Simulation summary

formula	space group	method	result	measured
KICl4	I4/mcm	a fit to the RPA's screening (on r2SCAN's bands)	screening parameter 1.19 Å⁻¹	-
trigonal BaMg$_{2}$Bi$_{2}$	P$\bar{3}$m1	DFT-HSE06	computed minimum direct band gap 1.12 eV	-
LiCaGe2	Pnma	DFT-r2SCAN	current spin polarization (I$_{maj}$ − I$_{min}$)/(I$_{maj}$ + I$_{min}$) 0.0 %; minimum plasma frequency over all directions 2.05 eV; ω$_{p}$ (maximum over directions) 3.76 eV; resistivity–mean free path product 29.2 10⁻¹⁶ Ω m²; minimum ρλ over the transport axes 17.5 10⁻¹⁶ Ω m²; resistivity × electron MFP, worst axis 49.5 10⁻¹⁶ Ω m²	-
SrMg5As4	P-3m1	DFT-HSE06	computed bandgap 1.66 eV	-
trigonal CsRbPtC$_{2}$	P3m1	r2SCAN+rVV10	magnetic moment 0.00 μB per atom	-
monoclinic CsRb$_{2}$LuF$_{6}$	P2$_{1}$/c	DFT-r2SCAN	magnetic moment 0.00 μB per atom	-
orthorhombic BaAg$_{2}$Te$_{2}$	Pnma	DD-RSH-CAM with spin-orbit coupling	computed minimum direct energy gap less the fundamental gap with the dielectric-dependent range-separated hybrid DD-RSH-CAM 0.00 eV	-
BaCrSe2	Cmcm	DFT-r2SCAN	formation energy -1.53 eV per atom	-
Ruddlesden-Popper Sr2SnO4	I4/mmm	DFT-r2SCAN	hole effective mass in the heaviest direction 2.51 m_0; energy separation between the highest and second-highest valence bands at the VBM k-point 0.42 eV; smallest vertical gap to the next band up among states near the conduction band edge 1.75 eV; smallest energy separation to the next band among states near the valence band maximum 0.26 eV; magnitude of the exchange splitting of the conduction band edge 0.00 eV; depth of the highest opposite-spin valence state below the valence band maximum 0.00 eV	-
monoclinic Ca$_{3}$MgSi$_{2}$O$_{8}$ (tricalcium magnesium disilicate)	P2$_{1}$/c	a learned potential, at 300 K with vibrations, on a structure that the potential relaxed and DFT didn't	mean atomic volume at T = 300 K from a machine-learned force field with lattice vibrations 11.78 Å3/atom	volume 11.68 Å³/atom (diffraction)
trigonal Li$_{8}$Ba	P$\bar{3}$m1	DFT-r2SCAN	formation energy 0.03 eV per atom	-
cubic thallium(I) iodide	-	a thermal average over PBEsol's bands (fitted to HSE06's, with spin-orbit coupling)	hole conductivity effective mass (HSE06 bands) 0.419 m_0	-